Calculated properties

According to r2SCAN+D3(BJ), Lu2In2Se5S (#8) has a mean atomic volume of 27.3 Å³ per atom.
At the PBEsol level, BaCaZnSb2 (#36) shows a minimum optical phonon frequency ω_min at the Γ point (imaginary modes negative) of 50.06 cm-1.
At the optB88-vdW level, CoPb2 (I4/mcm) shows a calculated E_g of 0.00 eV.
According to PBEsol+D3, InGa2P3 (#119) ((001) biaxial strain, ε = -2.4%) has a mean atomic volume of 21.2 Å³ per atom.
At the PET-OMAD-S (machine-learned potential) level, W4Nb3 (R-3m) shows a modulus of rigidity (Hill average) of 78.85 GPa, a polycrystalline Young's modulus (Hill) of 211.9 GPa, a C11 of 330.6 GPa, a C12 of 174.7 GPa, a C13 of 175.7 GPa and a C33 of 323.4 GPa.
At the PBEsol level, CaHgZn2Te4 (#82) shows an incompressibility of 40 GPa.
In experiments on HfO2 (P21/c), the highest zone-centre phonon is 773 cm⁻¹ (Raman scattering). According to WC, cubic HfO2 (#225) (remark: without LO-TO splitting) has an ω_max(Γ) of 586 cm-1.
At the PET-MAD-S 1.6 (machine-learned potential) level, TaNbAu (#129) shows a mean atomic volume of 17.8 Å³ per atom.
According to HSE06+D3(BJ), In2Ga2TeS5 (#8) has a calculated E_g of 1.84 eV.
At the PBEsol level, TiPdGe (#194) shows a formation enthalpy of -0.68 eV per atom.
At the PBEsol level, CaPdCuGa2 (#119) shows an in-plane ρλ product of 9.833 10⁻¹⁶ Ω m², an out-of-plane (c-axis) ρλ product of 11.45 10⁻¹⁶ Ω m², a Poisson's ratio (Voigt–Reuss–Hill average) of 0.404, a polycrystalline longitudinal sound velocity of 3.845 km/s, a transverse wave speed c_T in a polycrystalline solid of 1.544 km/s and a θ_D from the mean sound velocity of 198.6 K.
According to PBEsol, In3Ga (#221) (at the lattice parameters of In3Sn) (remark: doubtful) has a mean density of states in a window of roughly ±0.2 eV centred on E_F of 0.556 states/eV per atom and an average band velocity magnitude at E_F of 9.744 10⁵ m/s.
According to PBEsol, Ga5AlAs6 (#21) has a formation enthalpy of -0.33 eV per atom.
According to MS0, Sn2Ge3C (P3m1) (+2.4% biaxial strain in the (10-10) plane, other dimensions held) has a calculated E_g of 0.00 eV.
According to PBEsol, PbZnTe2 (#115) has a formation enthalpy of -0.20 eV per atom.
At the optPBE-vdW level, SrSbAsO6 (#149) (remark: doubtful) shows a direction-averaged hole mass m_h (harmonic mean) of 4.205 m0.
At the r²SCAN level, BaBiSe3 (#74) shows a minimum optical phonon frequency ω_min at the Γ point (imaginary modes negative) of -62.95 cm-1.
At the GAM level, LaZn3Al (#107) (remark: without LO-TO splitting) shows an ω_max(Γ) of 322 cm-1.
According to r²SCAN, Rb3ZnF6 (P-1) (on the lattice of K3ZnF6) has a minimum optical phonon frequency ω_min at the Γ point (imaginary modes negative) of 54.24 cm-1.
At the PBEsol level, Ti2Pt2NiCuAl2 (P-4m2) (remark: without LO-TO splitting) shows an ω_max(Γ) of 334 cm-1.
According to r²SCAN, MoSnS2Te2 (#5) has a formation enthalpy of -0.25 eV per atom.
At the LAK level, PtSn (P63/mmc) (on the lattice of TiSn) shows a mean density of states in a window of roughly ±0.2 eV centred on E_F of 0.406 states/eV per atom and an average band velocity magnitude at E_F of 9.152 10⁵ m/s.
According to PET-OMAD-S (machine-learned potential), chalcopyrite CuAlS2 ((110) biaxial strain, ε = +1.5%) has a strain energy per atom of 3.815 meV per atom and a mean in-plane normal stress in the tension-positive convention of 2.218 GPa.
At the PBE0 level, LiFeCl4 (Cmmm) shows a mean atomic volume of 22.6 Å³ per atom.
At the AM05 level, ZrNbW2N4 (#25) (remark: doubtful: it includes the strain energy of another functional's geometry) shows a formation enthalpy of -1.08 eV per atom.
At the rev-vdW-DF2 level, Nb6RuAlC4 (P-6m2) shows a mean density of states in a window of roughly ±0.4 eV centred on E_F of 0.464 states/eV per atom.
At the PBEsol level, HfV2Si6 (#21) shows a minimum optical phonon frequency ω_min at the Γ point (imaginary modes negative) of 113.5 cm-1.
As measured, YPO4 (I41/amd) has a thermal conductivity of 12.02 W/(m K) (polycrystal, 98% dense, 293 K, from thermal diffusivity and specific heat). According to r²SCAN, xenotime YPO4 has a minimum optical phonon frequency ω_min at the Γ point (imaginary modes negative) of 116.3 cm-1, an average lattice thermal conductivity at 300 K of 17.16 W/mK, a phonon thermal conductivity perpendicular to the c-axis at 300 K of 14.71 W/mK, a lattice contribution to the c-axis thermal conductivity at 300 K of 22.06 W/mK and an average κ_L at 300 K (isotopically pure) of 17.19 W/mK.
At the PET-OMAD-S (machine-learned potential) level, CsGeSbCl6 (#149) shows a formation enthalpy of -1.15 eV per atom.
According to PET-OMAD-S (machine-learned potential), Li3BrICl (Cc) (+1.5% biaxial strain in the (100) plane) has a mean atomic volume of 25.5 Å³ per atom.
At the PET-OMAD-S (machine-learned potential) level, Pt5Tl (#65) shows a minimum optical phonon frequency ω_min at the Γ point (imaginary modes negative) of 81.64 cm-1.
At the rev-vdW-DF2 level, TlTeS (#1) ((001) biaxial strain, ε = +1.5%) shows a strain energy per atom of 1.127 meV per atom and a mean in-plane normal stress in the tension-positive convention of 0.359 GPa.